Simulation summary

LaF2I (space group R-3m, #166), neutral La-site vacancy, 32-atom supercell, referenced to the pure elements; LDA (remark: doubtful: it includes the strain energy of another functional's geometry); defect formation energy: 10.34 eV
Ca3MoO6 (space group R-3); r2SCAN; energy of formation: -2.98 eV/atom
SnNi4Ag (space group F-43m, #216); r2SCAN; volume: 13.1 Å³/atom
GaFeGe (space group Fddd, #70); LDA; density of states within about 0.4 eV of the Fermi level: 0.515 states/eV per atom; spin polarisation near the Fermi level: -21.33 %; largest spin moment on one atom: 1.403 μB
HfZr2S3Te3 (space group P1), sheet, 3 layers; LDA; density of states within about 0.2 eV of the Fermi level: 0.154 states/eV per atom
AgCuSb (space group P4/nmm), (100) surface, 12.5 Å film; r2SCAN+SOC; surface energy: 0.70 J/m2
ordered W0.5Mo0.5S1.5Se0.5 (space group Pm, #6), sheet, 2-layer; rev-vdW-DF2; hole mass (harmonic mean over directions): 1.148 m_e
BiNa2Cs (space group Fm-3m, #225), (110)-oriented surface, 8.6 Å thin film; LDA; work function: 2.56 eV
ordered In0.25Ga0.5Al0.25P (space group Pm, #6), Pb on the In site, substitution level 1/4; rev-vdW-DF2 (remark: doubtful: it includes the strain energy of another functional's geometry); substitution energy: 1.67 eV
Ca2MgSe3 (space group Immm); evGW0@r2SCAN; computed widest gap near the Fermi level: 3.450 eV; computed gap between filled and empty levels: 3.450 eV
wurtzite-kesterite copper zinc silicon sulfide, Ag on the Cu site (site 2 of 2), substitution level 1/8; PBEsol; substitution energy: 0.52 eV
Ti3PbO7 (space group P21/m, #11); HISS; computed widest gap near the Fermi level: 3.835 eV; computed gap between filled and empty levels: 3.835 eV
VRh3 (space group Pm-3m), Sn substituting for V, 1 in 8; WC; density of states within about 0.4 eV of the Fermi level: 0.763 states/eV per atom
AgAlS2 (space group Pna21), (100) surface, 16.4 Å film; r2SCAN; surface energy: 0.54 J/m2
Rh2NdP2 (space group P4/nmm, #129); WC; computed band gap: 0.00 eV
Ni3FeB2 (space group Fmm2, #42); optB86b-vdW; density of states within about 0.4 eV of the Fermi level: 0.808 states/eV per atom; spin polarisation near the Fermi level: -22.99 %; largest spin moment on one atom: 1.594 μB
Nb2ZrC2, (100) film, around 10 Å in thickness, indices relative to the ordered structure's axes; v2-sregTM; work function: 3.50 eV
Sn2Ni2Sr2N (space group C2/m, #12); r2SCAN+rVV10; volume: 21.1 Å³/atom
ordered MoReS2.5Te1.5 (space group Pm, #6), neutral Te-site vacancy (site 1 of 3), 48-atom supercell, referenced to the pure elements; PET-MAD-S 1.6 (machine-learned potential) (remark: doubtful: it includes the strain energy of another functional's geometry); defect formation energy: 0.89 eV
RhSrKH6 (space group F-43m, #216), (110)-oriented surface, 5.4 Å thin film; LDA (remark: doubtful: it includes the strain energy of another functional's geometry); surface energy: 0.46 J/m2
Ni3La2MgSb4 (space group P-4m2, #115); LDA; density of states within about 0.4 eV of the Fermi level: 0.389 states/eV per atom
Al4Pd5Mg (space group P4/mmm, #123), (110)-oriented surface, 4.3 Å thin film; PBEsol; work function: 4.57 eV
Nb (niobium), (001) film, ~14 Å thick, outermost Nb replaced by Ta; PBEsol; mean distance to the nearest neighbour: 2.748 Å; height between the outermost atoms: 11.75 Å; distance from a replaced site to the nearest atom of the rest of the film: 2.722 Å
GaYb (space group Pm-3m, #221), (110)-oriented surface, 10.0 Å thin film; MS-PBEl (remark: 4f levels left out); computed band gap: 0.00 eV
Fe2CsSbP (space group Cmcm, #63); HISS; density of states within about 0.4 eV of the Fermi level: 0.265 states/eV per atom; spin polarisation near the Fermi level: 94.26 %; largest spin moment on one atom: 2.727 μB
AlNdH6 (space group R-3m, #166), (11-20)-oriented surface, 15.7 Å thin film; PBEsol (remark: doubtful); surface energy: 0.41 J/m2
CsCl-type rhodium aluminide, Ru on the Al site, with 6.25% ruthenium; WC (remark: doubtful); net spin moment of the cell: 1.302 μB; largest spin moment on one atom: 0.771 μB
GaCl (gallium monochloride) (space group C2/m, #12); HSE06+D3; computed band gap: 1.33 eV
InPd2Sb (space group P21/c, #14); HSE06; computed band gap: 0.00 eV
HgAg2GeS3Te (space group Cm, #8); r2SCAN; lattice constant a: 8.347 Å; lattice constant b: 8.044 Å; lattice constant c: 7.191 Å
antifluorite dicalcium stannide; PBEsol; volume: 34.7 Å³/atom
LiTl (space group Pm-3m); r2SCAN+SOC; volume: 20.2 Å³/atom; vs experiment: volume = 20.27 Å³/atom (diffraction)